Computed values

TeO2 [P42/mnm]; DFT (PBE); average volume per atom: 15 A^3/atom [experiment: volume = 14.50 Å³/atom (diffraction)]
AuO2 [Fmmm], -3% biaxial strain in the (001) plane; DFT (LDA); average volume per atom: 14 A^3/atom
LaHg2 [P6/mmm]; DFT (LDA); lowest zone-center optical phonon frequency (negative if imaginary): 49.58 cm⁻¹
Cd2BiAsS6 [P-31m]; DFT (PBE); formation enthalpy: -0.2 eV per atom
BeZnS₂ [I4̄2d, tetragonal]; TASK; directional harmonic mean hole mass ⟨1/mh*⟩⁻¹: 0.493 m_0
B3NP2 [Imm2], +2% biaxial strain in the (100) plane; DFT (PBEsol) (remark: without LO-TO splitting); highest phonon wavenumber at q = 0 (without LO–TO splitting): 911 cm⁻¹
In₂AlAs₃ [P3m1, trigonal]; optB86b-vdW (remark: doubtful: the gap is so narrow that the bands may be crossed or inverted); calculated band gap: 0.0 eV
Zr₃GeSi₂N₈ [Pm, monoclinic]; DFT (PBEsol); avg. NN distance at the Zr site (4 neighbors): 2.051 angstrom